Computed values

| Crystal | Symmetry | System | Method | Volume [Å³/atom] | measured |
|---|---|---|---|---|---|
| nickel disilicide | Fm-3m | uniaxially strained by -2% along [001] | DFT-PBEsol | 13.0 | unstrained NiSi2 (Fm-3m): volume = 13.17 Å³/atom (diffraction) |